Computed values

| Compound | Symmetry | System | expt. | Functional | Result |
|---|---|---|---|---|---|
| Mg2TiO4 | C2/m | (31-2) surface | - | r²SCAN | specific surface energy 1.01 J/m² |
| Ca1 Hg1 P4 Si2 | I-4, no. 82 | (100)-oriented surface | - | r²SCAN | specific surface energy 0.67 J/m² |
| A15 Mo3Pt | Pm-3n | - | volume = 15.50 Å³/atom (diffraction) | r²SCAN | mean atomic volume 15.5 Å³ per atom |
| Gd1 Mn3 O12 V4 | Im-3, no. 204 | - | - | r²SCAN+U | magnetization M 1.35 μB per atom |